DFT results

compound & symmetry & system & method & remark & result & experimental value \\
\hline
AgAl & P-6m2 & (11-20) surface, 7.3 Å film & PBEsol & - & workfunction 4.28 eV & - \\
V2WTa3C6 & P-6 & - & PBE & - & electronic DOS in a window of about ±0.4 eV centered on the Fermi energy 0.488 states/eV per atom & - \\
calcite-type GaBO3 & R-3c & - & PW91 & - & computed maximum gap around the Fermi energy 3.835 eV; computed ε(lowest unoccupied) − ε(highest occupied) 3.835 eV & - \\
Nb2CSb MAX phase & P63/mmc & (11-20) surface, 6.6 Å film & PET-OMAD-S (machine-learned potential) & - & surface formation energy 2.03 J/m^2 & - \\
CdS & P6_3mc & (10-10) face, 3.6 Å film & HSE06 & - & computed direct band gap 2.883 eV & bulk CdS (cubic, F-43m): band gap = 2.41 eV \\
IrTiO4 & Cmmm & (010) face, 9.7 Å film & PBEsol & - & mean NN distance 1.927 Å; z_max − z_min of the slab's atomic positions 8.924 Å; smallest interatomic separation 1.819 Å & - \\
Zn3SeTe2 & P3m1 & (11-20) face, 6.3 Å film & HSE06@PBE & - & ionisation energy 5.88 eV & - \\
AlPO4 & I-4 & neutral Cu at an interstitial site (Cu_i), under -1.5% of biaxial strain in the (001) plane, 48-atom cell & PBEsol & - & total spin magnetic moment of the cell 1 μB; highest spin moment of any atom 0.211 μB & - \\
ReMoS4 & Pmma & - & LDA & doubtful: it includes the strain energy of another functional's geometry & enthalpy of formation -0.79 eV/atom & - \\
NiCoSi4 & C2/m & (100) face, 6.2 Å film & PBE & - & workfunction 4.99 eV & - \\
AlGaInP3 & Cm & (010) face, 3.9 Å film & PBEsol & - & surface formation energy 0.68 J/m^2 & - \\
ordered PtGe0.5Si0.5 & Pmn2_1 & (100) face, 5.4 Å film & PBEsol & - & surface formation energy 1.52 J/m^2 & - \\
In & I4/mmm & (001) surface, 11.4 Å film & PW91 & - & computed VBM–CBM gap 0.00 eV & bulk In (I4/mmm): band gap = 0 eV (a metal, no gap) \\
Al2GaSb3 & P3m1 & (11-20) face, 8.7 Å film & PET-OMat-S (machine-learned potential) & - & surface formation energy 0.51 J/m^2 & - \\
InScCdO4 & R3m & neutral Cd vacancy (V_Cd), 28-atom cell, from the pure elements & PBE & - & defect formation energy 5.07 eV & - \\
wurtzite ZnSe & P63mc & Cu substituting for Zn, under +2% of biaxial strain in the (0001) plane, 8.33% Cu & PBEsol & - & unit-cell parameter a 4.059 Å; unit-cell edge length c 6.425 Å; avg. dopant–NN distance (4 neighbors) 2.410 Å; volumetric strain based on volume per atom -0.631 % & - \\
Ru2PtNi & Cm & - & PBEsol & - & electronic DOS in a window of about ±0.2 eV centered on the Fermi energy 1.132 states/eV per atom; Fermi-surface average of vF 3.477 10⁵ m/s & - \\
PbCdSSe & R3m & (11-20) face, 8.1 Å film & PBEsol & - & electron affinity 3.68 eV & - \\
TiZrC & R3m & (11-20) face, 4.8 Å film & PW91 & - & workfunction 2.65 eV & - \\
WTaS4 & P-6m2 & Nb substituting for W (Nb_W), 1 in 4 & SCAN & - & electronic DOS in a window of about ±0.4 eV centered on the Fermi energy 0.423 states/eV per atom & - \\
HgSiN2 & P3m1 & (11-20) face, 7.8 Å film & LDA & doubtful: the cells may differ in a second way, such as a distortion that only some of them made, so their differences needn't come from the stated change & electron affinity 5.08 eV & - \\
Zn4S3O & P-43m & - & PBE & - & enthalpy of formation -0.89 eV/atom & - \\
Al2YLaO6 & R32 & neutral Al vacancy (V_Al), 40-atom cell & PBE & - & total spin magnetic moment of the cell 2.999 μB; highest spin moment of any atom 0.363 μB & - \\
PdPtBr2Cl2 & - & sheet & LDA & doubtful: it includes the strain energy of another functional's geometry & mixing energy relative to isostructural PdPtCl4 and PdPtBr4 sheets 1.629 meV/atom & - \\
anatase-type SnO2 & I41/amd & (100) surface, 8.0 Å film & LDA & - & mean NN distance 1.998 Å; z_max − z_min of the slab's atomic positions 6.309 Å; smallest interatomic separation 1.931 Å & - \\
ordered Cd0.25Hg0.5Zn0.25S & Cm & (010) face, 6.2 Å film & PBE & - & electron affinity 4.44 eV & - \\
hcp Cu & - & (0001) face, 12.6 Å film & PBE & - & electronic DOS in a window of about ±0.2 eV centered on the Fermi energy 0.350 states/eV per atom & - \\
ordered Hf0.5Zr0.5GeO4 & C2 & neutral Ge vacancy (V_Ge) (site 2 of 2), 24-atom cell & r2SCAN & - & total spin magnetic moment of the cell 4.001 μB; highest spin moment of any atom 0.694 μB & - \\
ilmenite-type TiNiO3 & - & Ta substituting for Ti (Ta_Ti), 1 in 8 & PBEsol & doubtful & total spin magnetic moment of the cell 15 μB & - \\
hexagonal CdTe & - & (10-10) face, 16.2 Å film & PBEsol+D3(BJ) & - & computed direct band gap 0.996 eV & CdTe (P63mc): band gap = 1.47 eV (film, UV-Vis absorption) \\
MoW2Si6 & C222 & (001) face, 6.6 Å film & SCAN & - & workfunction 4.33 eV & - \\
ZrSeTe & P3m1 & two-dimensional (2D) nanosheet, 1 layer & PBE+D3(BJ) & doubtful & workfunction 4.87 eV & - \\